Simulation summary

Crystal, Space group, Method, Remark, Result, expt.
trigonal CaMn2P2, "P-3m1, No. 164", HSE06+D3, -, maximum on-site magnetic moment 4.13 μ_B; magnetic polarization J 0.00 T, "ordered moment 4.2 μB (for Mn, give or take 0.5, at a low temperature, by neutron diffraction, on a single crystal)"
orthorhombic CrGe2O6, "Amm2, No. 38", r2SCAN+U, the magnetic order is undecided, maximum on-site magnetic moment 1.92 μ_B; magnetic polarization J 0.28 T; abs(P(E_F)) 100 %; energy of the lowest non-ferromagnetic order relative to the ferromagnetic state 1 meV per magnetic atom, -
MnSn3S4, Pmn21, r2SCAN meta-GGA, -, maximum on-site magnetic moment 4.01 μ_B; magnetic polarization J 0.00 T; energy of the lowest non-ferromagnetic order relative to the ferromagnetic state -369.1 meV per magnetic atom, -
tetragonal KOs2O5F, "I41md, No. 109", r2SCAN+rVV10, -, maximum on-site magnetic moment 0.92 μ_B; magnetic polarization J 0.00 T; energy of the lowest non-ferromagnetic order relative to the ferromagnetic state -131 meV per magnetic atom, -